Calculated properties

r2SCANh run on Li2YScO4 (I-4m2) finished: computed energy band gap = 5.63 eV
r2SCAN run on orthorhombic SrHfO3 (strontium hafnate) (No. 74) finished: computed energy band gap = 4.62 eV; vs measured: SrHfO3 (cubic perovskite, Pm-3m): band gap 6.1 eV
HSE06 run on monoclinic CaPb2TeO6 (No. 14) finished: computed energy band gap = 4.17 eV
r2SCAN+D4 run on orthorhombic Zn2GaSbN4 (No. 31) finished: computed energy band gap = 0.93 eV
HSE06 run on rhombohedral LiIrTe2 (No. 166) finished: computed energy band gap = 0.99 eV
HSE06 run on triclinic KGaSn2Se6 (No. 1) finished: computed energy band gap = 2.25 eV
HSE06 run on tetragonal Ba2ZrSe4 (No. 139) finished: computed energy band gap = 0.90 eV
HSE06 run on triclinic ordered BaAs0.5P2.5 (No. 1) finished: computed energy band gap = 1.11 eV
HSE06 run on RhAs3 (Im-3) finished: computed energy band gap = 0.05 eV
r2SCAN run on monoclinic Rb2AgAuTe2 (No. 10) finished: computed energy band gap = 1.49 eV
r2SCAN+rVV10 run on rhombohedral K3As2F9 (No. 155) finished: computed energy band gap = 5.13 eV
r2SCAN+rVV10 run on orthorhombic CsAgCd2F6 (No. 26) finished: computed energy band gap = 2.37 eV
r2SCAN+D4 run on BiAsI3Br3 (P-1) finished: computed energy band gap = 2.57 eV
HSEsol run on tetragonal RbSn2Br5 (No. 140) finished: computed energy band gap = 2.96 eV; vs measured: optical gap 3.2 eV (powder, optical spectroscopy)
r2SCAN run on monoclinic RbPtAs (No. 14) finished: computed energy band gap = 0.00 eV
HSE06 run on rhombohedral Cs3Ag3Bi2 (No. 166) finished: computed energy band gap = 1.59 eV
r2SCAN run on tetragonal YRhPt2 (No. 123) finished: computed energy band gap = 0.00 eV
GW (G₀W₀@HSE06) run on orthorhombic Cs2PbO3 (No. 63) finished: computed energy band gap = 3.84 eV
HSE06 run on monoclinic NaInF4 (No. 13) finished: computed energy band gap = 6.79 eV
r2SCAN+rVV10 run on tetragonal AgBiOTe (No. 129) finished: computed energy band gap = 0.37 eV
HSE06 run on orthorhombic ordered Rb0.5Li0.5Cl (No. 63) finished: computed energy band gap = 6.55 eV
r2SCAN run on Li2SiTeO6 (Pnn2) finished: computed energy band gap = 3.64 eV
DD-r2SCANH with spin-orbit coupling run on LuCd2TaO6 (R3) finished: computed energy band gap = 5.37 eV
r2SCAN run on monoclinic Ca5Mo2As4S2 (No. 12) finished: computed energy band gap = 0.28 eV
HSE06 run on rhombohedral Li2OsNbO6 (No. 146) finished: computed energy band gap = 2.14 eV
r2SCAN run on HgTa2O6 (P-31m) finished: computed energy band gap = 2.56 eV
HSE06 run on SnS2 (Fd-3m) finished: computed energy band gap = 2.07 eV; vs measured: SnS2 (P-3m1): optical gap 2.29 eV (300 K, piezoreflectance)
r2SCANh run on hexagonal RbKV2H6 (No. 187) finished: computed energy band gap = 3.34 eV
HSE06 run on monoclinic Mg2In2Se5 (No. 5) finished: computed energy band gap = 2.34 eV
HSE06 run on rhombohedral Sr3Mn2As2Te2 (No. 166) finished: computed energy band gap = 1.38 eV
HSE06 run on monoclinic RbTl3(CO3)Cl2 (No. 6) finished: computed energy band gap = 3.68 eV
HSE06 run on orthorhombic Ag3PO4 (silver phosphate) (No. 31) finished: computed energy band gap = 1.88 eV